PET-OMAD-S (machine-learned potential) predicts that ordered In$_{0.5}$Al$_{0.5}$Te (R3m, no. 160) has an isotropic shear modulus μ (Hill approximation) of 21.60 GPa, an isotropic Young's modulus in the Voigt–Reuss–Hill (VRH) scheme of 54.91 GPa, an E − E(I4/mcm) of 48.78 meV atom⁻¹, a Poisson's ratio (Voigt–Reuss–Hill average) of 0.271, a polycrystalline longitudinal sound velocity of 3.373 km/s and a transverse acoustic velocity v$_T$ in polycrystalline form of 1.891 km/s.
MACE-MPA-0 (machine-learned potential) gives AgCrNi$_2$ (F222, no. 22) an isotropic shear modulus μ (Hill approximation) of 53.03 GPa, an isotropic Young's modulus in the Voigt–Reuss–Hill (VRH) scheme of 139.7 GPa, a frequency of the highest optical mode at Γ in the computed cell of 246.7 cm⁻¹, a Poisson's ratio (Voigt–Reuss–Hill average) of 0.317, a polycrystalline longitudinal sound velocity of 4.809 km/s and a transverse acoustic velocity v$_T$ in polycrystalline form of 2.489 km/s.
B3PW91 gives SSb$_2$Te$_2$ (P2/m, no. 10) a calculated E$_g$ (direct) of 1.035 eV and a median of the energy distribution of optical transitions of 2.628 eV.
HSE06+D3(BJ) gives MoO2 (R3m) a calculated VBM–CBM gap of 1.13 eV.
hybrid DFT (HSE06) predicts that Fe$_2$InY$_2$ (Cmmm, no. 65) ((010)-plane biaxial strain: -0.8%) has a calculated VBM–CBM gap of 0.00 eV.
DFT (LDA) gives As$_4$Ga$_7$PSb$_2$ (R3m, no. 160) a formation energy from the elements of -0.25 eV/atom.
OFR2 gives Nb$_4$Ti (I4/m, no. 87) a D(E) averaged from about 0.2 eV below to about 0.2 eV above E$_F$ of 1.582 states/eV per atom.
DFT-PBEsol gives Mo$_3$Ru$_5$ (P4/mmm, no. 123) (at the lattice parameters of W$_5$Mo$_3$) a D(E) averaged from about 0.2 eV below to about 0.2 eV above E$_F$ of 1.101 states/eV per atom, a C11 of 209.9 GPa, a C12 of 244.6 GPa, a C13 of 156.6 GPa, a C33 of 182.6 GPa and a C44 of 67.62 GPa.
hybrid DFT (HSE06) predicts that BiLi$_2$Se$_6$Ta (R$\bar{3}$, no. 148) (remark: doubtful) has a D(E) averaged from about 0.2 eV below to about 0.2 eV above E$_F$ of 0.518 states/eV per atom.
MACE-MPA-0 (machine-learned potential) gives InLiNiZr (P$\bar{4}$3m, no. 215) an isotropic shear modulus μ (Hill approximation) of 45.60 GPa, an isotropic Young's modulus in the Voigt–Reuss–Hill (VRH) scheme of 115.3 GPa, a frequency of the highest optical mode at Γ in the computed cell of 380.2 cm⁻¹, a ΔE relative to the F$\bar{4}$3m configuration of 132.7 meV atom⁻¹, a Poisson's ratio (Voigt–Reuss–Hill average) of 0.264 and a polycrystalline longitudinal sound velocity of 4.596 km/s.
GFN1-xTB (tight binding) gives In3Al3P4As2 (P3m1) (+2% biaxial strain in the (0001) plane) a V/N of 24.3 Å³ per atom.
hybrid DFT (HSE06) predicts that SiTaZr (P$\bar{6}$2m, no. 189) has a formation energy from the elements of -0.74 eV/atom.
DFT (r2SCAN) gives FeIr$_3$ (Pm$\bar{3}$m, no. 221) (at the lattice parameters of UIr$_3$) an average nearest-neighbour interatomic distance of 2.846 Å and an avg. NN distance at the Fe site (12 neighbors) of 2.846 Å.
hybrid DFT (HSE06) gives GdH3 (P63/mmc) (-2% biaxial strain in the (0001) plane) a D(E) averaged from about 0.2 eV below to about 0.2 eV above E$_F$ of 0.017 states/eV per atom and a largest local magnetic moment (spin contribution) of 6.862 μB.
In experiments on SbF3 (Ama2), the volume is 16.76 Å³/atom (diffraction). PET-OMAD-S (machine-learned potential) predicts that antimony trifluoride (Fm$\bar{3}$m, no. 225) has a V/N of 11.0 Å³ per atom.
DFT (r2SCAN) gives ordered Sn$_{0.125}$Si$_{0.875}$C (R3m, no. 160) an electron effective mass of 0.54 mₑ.
r2SCAN+D3(BJ)-ATM+SOC predicts that InPd$_2$Te (P$\bar{6}$m2, no. 187) has a D(E) averaged from about 0.2 eV below to about 0.2 eV above E$_F$ of 0.504 states/eV per atom and a Fermi velocity averaged over the Fermi surface of 5.123 10⁵ m/s.
PET-OMat-S (machine-learned potential) gives NiCu10Al3 (P3m1) (at 4 GPa) a V/N of 12.1 Å³ per atom.
DFT (r2SCAN) gives AuAg (R-3m) a crystal density of 14.55 g/cm³, an average nearest-neighbour interatomic distance of 2.897 Å, a lattice parameter along the a axis of 2.897 Å, a unit-cell edge length c of 14.36 Å and a min. NN distance for Au of 2.897 Å.
hybrid DFT (HSE06) gives Ac$_2$HfN$_2$O$_2$ (I4/mmm, no. 139) a formation energy from the elements of -2.50 eV/atom.
DFT-PBEsol predicts that Fe$_2$Ga$_2$Ir$_2$TiZr (P$\bar{4}$m2, no. 115) has a D(E) averaged from about 0.2 eV below to about 0.2 eV above E$_F$ of 0.193 states/eV per atom.
optPBE-vdW predicts that MoS$_2$Te$_2$Zr (P$\bar{6}$m2, no. 187) has a formation energy from the elements of -0.70 eV/atom.
DFT (LDA) predicts that MoTa$_7$ (R$\bar{3}$m, no. 166) (uniaxial strain ∥ [1$\bar{1}$00]: +3.6%, transverse dimensions constant) has a calculated VBM–CBM gap of 0.00 eV.
hybrid DFT (HSE06) predicts that Fe$_2$O$_2$ScY$_5$ (Amm2, no. 38) (remark: doubtful: the cell isn't fully relaxed) has a net spin moment of 0.42 μ_B/atom.